DFT results

formula; space group; system; observed; functional; remark; result
PtZr2Ge2; P4/mbm, no. 127; (100) slab, 13.1-Å-thick slab; -; optB88-vdW; -; theoretical VBM–CBM gap 0.00 eV
Ag2BaSiSe2Te2; Fmm2, no. 42; (110) slab, 14.5-Å-thick slab; -; DFT-r2SCAN; -; electron affinity 3.85 eV
Au5Ag4In3; Cm; neutral In vacancy (next to 3 Ag, 5 Au and 4 In), 36-atom cell; -; v2-sregTM; -; density of states N(E) averaged over approximately EF ± 0.4 eV 0.280 states/eV per atom
SnCu2S3; Fdd2, no. 43; (010) slab, 17.1-Å-thick slab; SnCu2S3 (Cc): ionisation energy = 5.18 eV (powder, photoemission yield spectroscopy); mBEEF; -; ionization energy 5.24 eV
BaZnAl2; R-3m; -; -; PBEsol+D3(BJ); doubtful: it includes the strain energy of another functional's geometry; formation enthalpy -0.11 eV per atom
SrCsCl3; P4/mbm, no. 127; -; -; DFT-HSE06; -; "C44 8.16 GPa; ν (Hill average) 0.294; polycrystalline P-wave velocity 3.368 km/s; aggregate shear-wave velocity VS 1.820 km/s; θD from elastic constants 183.0 K"
ordered InTe0.5Se0.5; Cm, no. 8; ultrathin sheet, 2L; -; HSE06+D3; -; theoretical VBM–CBM gap 1.72 eV
Zr4Pt4SnGeSi2; Pm; -; -; PBE0; -; K0 163 GPa